GaAlO<sub>3</sub> in No. 8, (001) plane strained biaxially by +1.5% | PBE | computed band gap E<sub>g</sub>: 3.11 eV [measured: GaAlO3 (alloy, R-3c): band gap 6.45 eV (film, XPS energy-loss onset)]
Al<sub>6</sub>P<sub>5</sub>As in No. 115, at 4 gigapascals | PBE | volume: 20.4 Å³ per atom
InGaPAs in No. 156 | HSE06@PBE | computed direct band gap: 0.741 eV
Ag<sub>2</sub>PbGeO<sub>4</sub> in No. 164 | SevenNet-l3i5 (machine-learned potential) | formation energy per atom: -0.65 eV atom⁻¹
CaBi<sub>2</sub> in No. 63 | PBEsol (remark: doubtful) | average DOS within approximately ±0.2 eV of the Fermi level: 0.396 states/eV per atom
SnMgO<sub>2</sub> in No. 36, at 1 gigapascals | rev-vdW-DF2 | CBM effective mass: 0.25 mₑ
Sn<sub>3</sub>Ge<sub>7</sub> in No. 160, (0001) plane strained biaxially by +1.5% | r²SCAN+rVV10 | average DOS within approximately ±0.2 eV of the Fermi level: 0.096 states/eV per atom
SnSb in No. 194 | PBE | volume: 30.1 Å³ per atom [measured: SnSb (Fm-3m): volume 28.79 Å³/atom (diffraction)]
IrRuCo<sub>2</sub> in No. 123 | PET-OMat-S (machine-learned potential) | single-crystal elastic constant C44: 195.2 GPa | Poisson's ratio (Voigt–Reuss–Hill average): 0.238 | longitudinal sound velocity v<sub>l</sub> (polycrystalline): 5.477 km/s | polycrystalline transverse sound velocity: 3.212 km/s | θ<sub>D</sub> from elastic constants: 458.1 K
Pb<sub>2</sub>SSe in No. 166, at 4.5 gigapascals | PET-OMat-S (machine-learned potential) | volume: 26.4 Å³ per atom
CsAgO in I4/mmm, started as I-4m2 | HSE06@PBE | computed direct band gap: 2.904 eV
KClF<sub>2</sub> in No. 166 | PET-MAD-S 1.6 (machine-learned potential) | G<sub>VRH</sub>: 8.45 GPa | VRH-averaged elastic modulus E: 23.01 GPa | single-crystal elastic constant C11: 30.14 GPa | single-crystal elastic constant C12: 23.14 GPa | single-crystal elastic constant C13: 20.31 GPa | single-crystal elastic constant C33: 77.03 GPa